r²SCAN gives monoclinic CuBa5C2O2 (C2/m, no. 12) (remark: the magnetic order is undecided) a largest atomic magnetic moment of 0.05 μB, a saturation magnetic polarisation J_s of 0.01 T and a spin polarization ratio at the Fermi energy (absolute value) of 13 %.
r²SCAN+U gives monoclinic V4MnMg3Cu2O16 (C2/m, no. 12) (remark: the magnetic order is undecided) a largest atomic magnetic moment of 4.10 μB, a saturation magnetic polarisation J_s of 0.12 T and an E(lowest non-FM order) − E(FM) of -21 meV per magnetic atom.
r²SCAN gives tetragonal Fe4ThYB4 (P4/mmm, no. 123) (remark: the magnetic order is undecided) a largest atomic magnetic moment of 1.64 μB, a saturation magnetic polarisation J_s of 0.00 T, a spin polarization ratio at the Fermi energy (absolute value) of 0.00 % and an E(lowest non-FM order) − E(FM) of -4 meV per magnetic atom.
r²SCAN gives triclinic InPd2F7 (P-1, no. 2) a largest atomic magnetic moment of 1.40 μB, a saturation magnetic polarisation J_s of 0.00 T and an E(lowest non-FM order) − E(FM) of -46 meV per magnetic atom.
PBEsol gives rhombohedral TiCrN2 (R-3m, no. 166) a largest atomic magnetic moment of 1.89 μB, a saturation magnetic polarisation J_s of 0.67 T, a spin polarization ratio at the Fermi energy (absolute value) of 55 % and an E(lowest non-FM order) − E(FM) of 45 meV per magnetic atom.
r²SCAN+U predicts that monoclinic CrMnOF2 (P2_1, no. 4) has a largest atomic magnetic moment of 4.23 μB, a saturation magnetic polarisation J_s of 0.00 T and an E(lowest non-FM order) − E(FM) of -91 meV per magnetic atom.
r²SCAN predicts that monoclinic ZrPtAg2O5 (P2_1/c, no. 14) has a largest atomic magnetic moment of 0.32 μB, a saturation magnetic polarisation J_s of 0.00 T, a spin polarization ratio at the Fermi energy (absolute value) of 0.00 % and an E(lowest non-FM order) − E(FM) of -5 meV per magnetic atom.
r²SCAN+rVV10 predicts that hexagonal AgMoAsS (P-6m2, no. 187) (remark: the magnetic order is undecided) has a largest atomic magnetic moment of 0.11 μB, a saturation magnetic polarisation J_s of 0.02 T, a spin polarization ratio at the Fermi energy (absolute value) of 1 % and an E(lowest non-FM order) − E(FM) of 0.1 meV per magnetic atom.
r²SCAN+U predicts that monoclinic Fe9O14 (P2_1/c, no. 14) has a largest atomic magnetic moment of 3.89 μB, a saturation magnetic polarisation J_s of 0.00 T and an E(lowest non-FM order) − E(FM) of -218 meV per magnetic atom.
r²SCAN gives cubic Ni3Co5 (Pm-3m, no. 221) a largest atomic magnetic moment of 2.10 μB, a saturation magnetic polarisation J_s of 1.56 T, a spin polarization ratio at the Fermi energy (absolute value) of 74 % and an E(lowest non-FM order) − E(FM) of 21 meV per magnetic atom.
In experiments on MnSO4 (Cmcm), the ordered moment is 4.8 μB (for Mn, 4.2 K, neutron powder diffraction). r²SCAN+U predicts that orthorhombic manganese(II) sulfate (Cmcm, no. 63) has a largest atomic magnetic moment of 4.25 μB, a saturation magnetic polarisation J_s of 0.00 T and an E(lowest non-FM order) − E(FM) of -5 meV per magnetic atom.
r²SCAN predicts that cubic Mn2W3C (P4_132, no. 213) has a largest atomic magnetic moment of 3.27 μB, a saturation magnetic polarisation J_s of 0.00 T, a spin polarization ratio at the Fermi energy (absolute value) of 0.00 % and an E(lowest non-FM order) − E(FM) of -124 meV per magnetic atom.
r²SCAN gives Mg4Hf4V3N11 (C2/m) a largest atomic magnetic moment of 1.29 μB, a saturation magnetic polarisation J_s of 0.00 T and a spin polarization ratio at the Fermi energy (absolute value) of 0.00 %.
r²SCAN+U predicts that SrMnWO6 (P21/m) (remark: the magnetic order is undecided) has a largest atomic magnetic moment of 2.63 μB, a saturation magnetic polarisation J_s of 0.26 T and an E(lowest non-FM order) − E(FM) of 0.0 meV per magnetic atom.
r²SCAN gives orthorhombic Cu5Ca2N3 (Amm2, no. 38) (remark: the magnetic order is undecided) a largest atomic magnetic moment of 0.25 μB, a saturation magnetic polarisation J_s of 0.01 T and a spin polarization ratio at the Fermi energy (absolute value) of 11 %.
r²SCAN predicts that Sr3YFeN4 (P21/m) (remark: the magnetic order is undecided) has a largest atomic magnetic moment of 2.00 μB, a saturation magnetic polarisation J_s of 0.00 T, a spin polarization ratio at the Fermi energy (absolute value) of 0.00 % and an E(lowest non-FM order) − E(FM) of -38 meV per magnetic atom.
r²SCAN gives Sr9LaNi5O20 (Cmmm) (remark: the magnetic order is undecided) a largest atomic magnetic moment of 0.60 μB, a saturation magnetic polarisation J_s of 0.03 T, a spin polarization ratio at the Fermi energy (absolute value) of 94 % and an E(lowest non-FM order) − E(FM) of 0.0 meV per magnetic atom.
r²SCAN+rVV10 predicts that rhombohedral GeSb2Se7 (R-3m, no. 166) (remark: the magnetic order is undecided) has a largest atomic magnetic moment of 0.23 μB, a saturation magnetic polarisation J_s of 0.00 T, a spin polarization ratio at the Fermi energy (absolute value) of 0.00 % and an E(lowest non-FM order) − E(FM) of -2 meV per magnetic atom.
HSE06 gives orthorhombic Tc3Bi4O12 (Aea2, no. 41) a largest atomic magnetic moment of 1.62 μB, a saturation magnetic polarisation J_s of 0.00 T and an E(lowest non-FM order) − E(FM) of -98 meV per magnetic atom.
r²SCAN gives SrCoMnN2 (Pc) a largest atomic magnetic moment of 3.33 μB, a saturation magnetic polarisation J_s of 0.00 T and an E(lowest non-FM order) − E(FM) of -264 meV per magnetic atom.
r²SCAN gives hexagonal CoMn3ZrSc (P6_3mc, no. 186) (remark: the magnetic order is undecided) a largest atomic magnetic moment of 3.20 μB, a saturation magnetic polarisation J_s of 0.34 T, a spin polarization ratio at the Fermi energy (absolute value) of 39 % and an E(lowest non-FM order) − E(FM) of -37 meV per magnetic atom.
r²SCAN gives Cu4IrO4 (Pmmm) a largest atomic magnetic moment of 0.58 μB, a saturation magnetic polarisation J_s of 0.00 T, a spin polarization ratio at the Fermi energy (absolute value) of 0.00 % and an E(lowest non-FM order) − E(FM) of -35 meV per magnetic atom.
r²SCAN+U gives rhombohedral Ti2MnNiO6 (R3, no. 146) a largest atomic magnetic moment of 4.14 μB, a saturation magnetic polarisation J_s of 0.00 T and an E(lowest non-FM order) − E(FM) of -4 meV per magnetic atom.
r²SCAN+rVV10 predicts that monoclinic Ti2CoTe5 (C2/m, no. 12) (remark: the magnetic order is undecided) has a largest atomic magnetic moment of 1.22 μB, a saturation magnetic polarisation J_s of 0.03 T, a spin polarization ratio at the Fermi energy (absolute value) of 7 % and an E(lowest non-FM order) − E(FM) of 0.0 meV per magnetic atom.